{"formula": "ordered InSe0.5S0.5", "sg": "P-6m2, No. 187", "xc": "PBE+D3(BJ)", "elastic stiffness c13 [GPa]": 12.84, "elastic stiffness c33 [GPa]": 37.55, "elastic stiffness c44 [GPa]": 9.16, "νH": 0.275}
{"formula": "ordered InGa0.5Al0.5O3", "sg": "R3, No. 146", "xc": "GGA-PBE", "elastic stiffness c13 [GPa]": 85.59, "elastic stiffness c33 [GPa]": 230.8, "elastic stiffness c44 [GPa]": 67.79, "νH": 0.290, "polycrystalline longitudinal sound velocity [km/s]": 6.494, "polycrystalline transverse sound velocity [km/s]": 3.530}
{"formula": "ordered Ge2.5Si0.5N4", "sg": "R-3m, No. 166", "xc": "GGA-PBEsol", "elastic stiffness c13 [GPa]": 83.19, "elastic stiffness c33 [GPa]": 562.9, "elastic stiffness c44 [GPa]": 156.3, "νH": 0.205, "Vickers hardness predicted by an empirical model [GPa]": 27.08, "polycrystalline longitudinal sound velocity [km/s]": 8.845}
{"formula": "ordered Cd0.5Zn0.5SnO3", "sg": "R3, No. 146", "xc": "GGA-PBEsol", "elastic stiffness c13 [GPa]": 92.06, "elastic stiffness c33 [GPa]": 179.5, "elastic stiffness c44 [GPa]": 27.52, "νH": 0.362, "polycrystalline longitudinal sound velocity [km/s]": 5.469, "polycrystalline transverse sound velocity [km/s]": 2.541}
{"formula": "HfWN2", "sg": "P-6m2", "xc": "GGA-PBE", "elastic stiffness c13 [GPa]": 146.5, "elastic stiffness c33 [GPa]": 589.7, "elastic stiffness c44 [GPa]": 179.0, "νH": 0.232, "polycrystalline longitudinal sound velocity [km/s]": 6.146, "polycrystalline transverse sound velocity [km/s]": 3.632}
{"formula": "Ge3C", "sg": "P3m1", "xc": "vdW-DF-C09", "elastic stiffness c13 [GPa]": 42.91, "elastic stiffness c33 [GPa]": 218.0, "elastic stiffness c44 [GPa]": 48.38, "νH": 0.264, "Vickers hardness predicted by an empirical model [GPa]": 7.242, "polycrystalline longitudinal sound velocity [km/s]": 5.247}
{"formula": "TiNiSi2", "sg": "P4/mmm, No. 123", "xc": "GGA-PBEsol", "elastic stiffness c13 [GPa]": 118.5, "elastic stiffness c33 [GPa]": 282.3, "elastic stiffness c44 [GPa]": 52.61, "νH": 0.362}
{"formula": "wurtzite BP", "xc": "GGA-PBE", "elastic stiffness c13 [GPa]": 23.61, "elastic stiffness c33 [GPa]": 449.6, "elastic stiffness c44 [GPa]": 134.1, "νH": 0.125, "Vickers hardness predicted by an empirical model [GPa]": 24.50, "polycrystalline longitudinal sound velocity [km/s]": 11.33, "experiment": "BP (F-43m): Poisson's ratio = 0.15 (polycrystal, derived from nanoindentation modulus and X-ray bulk modulus), Vickers hardness = 28 GPa (polycrystal, load 10 N, Vickers microhardness)"}